Computed values

HSE12s gives HfSeTe in Pm (remark: doubtful) a computed smallest direct gap of 0.296 eV.
rev-vdW-DF2 predicts that Pd₃Te₈ in R3̄ has a density of states within about 0.4 eV of the Fermi level of 0.527 states/eV per atom.
HSE06@PBE predicts that a sheet of δ-GaSe in P63mc (1 layer) has a computed band gap of 2.90 eV. In the lab, GaSe (P63mc) shows a band gap of 3.5 eV (film, 1 layer, 77 K, scanning tunnelling spectroscopy).
HSE06 hybrid DFT predicts that LuPdAu3 in Cm (remark: doubtful: it includes the strain energy of another functional's geometry) has a formation energy of -0.69 eV per atom.
PBEsol+D3(BJ) predicts that a Zn₄HgS₄Se(0 1 0) slab in Imm2 (7.8 Å thick film) has a computed band gap of 1.71 eV.
DFT (PBEsol) predicts that CrTi₂Zr₂N₅ in R3m has a density of states within about 0.4 eV of the Fermi level of 0.368 states/eV per atom, a spin polarisation near the Fermi level of -4.10 % and a largest spin moment on one atom of 1.907 μB.
r²SCAN+SOC gives Pt incorporated on the Al sublattice in AlTa₃C₂ MAX phase (1 of 8 replaced) a density of states within about 0.4 eV of the Fermi level of 0.323 states/eV per atom.
HISS+SOC gives a (001) film of Ga₂La₃Ge₄ (~8 Å thick, indexed on the ordered crystal's axes) a computed band gap of 0.00 eV.
r2SCAN meta-GGA gives NiRh₄ in R3̄m an elastic constant C13 of 139.3 GPa, an elastic constant C33 of 489.8 GPa, an elastic constant C44 of 129.3 GPa, a largest spin moment on one atom of 0.882 μB, a Poisson's ratio (Hill average) of 0.264 and a longitudinal speed of sound in a polycrystal of 6.225 km/s.
r2SCAN meta-GGA gives a Pd₄Te(1 1 0) slab in P4̄2₁c (7.6 Å thick film) a mean distance to the nearest neighbour of 2.588 Å, a distance between the film's outermost nuclei of 6.465 Å and a shortest distance between two atoms of 2.536 Å.
r2SCAN meta-GGA predicts that LiSeAsS in Cm has a volume of 20.6 Å³ per atom.
rMS-RPBEl gives ordered Sn₀.₁Ge₀.₁Si₀.₈ in Cm (remark: doubtful: it includes the strain energy of another functional's geometry) a formation energy of 0.06 eV per atom.
HSE06 hybrid DFT predicts that Sn substituting for In in InAl3B2P6 in P1 (1 in 4) has a computed widest gap near the Fermi level of 1.212 eV and a computed gap between filled and empty levels of 0.000 eV.
r²SCAN+rVV10 predicts that Bi substituting for Mn in H2MnSeO5 in C2/c (1 in 4) (remark: not the ground state) has a net spin moment of the cell of 16 μB and a largest spin moment on one atom of 4.367 μB.
r2SCAN meta-GGA gives a PtPdGe(1 0 0) slab in P4/nmm (3.8 Å thick film) a work function of 4.85 eV.
r2SCAN meta-GGA gives a neutral Ti vacancy (5-fold site) in Ti₃SiO₈ in Cm (simulation box of 36 atoms) a net spin moment of the cell of 4 μB and a largest spin moment on one atom of 1.414 μB.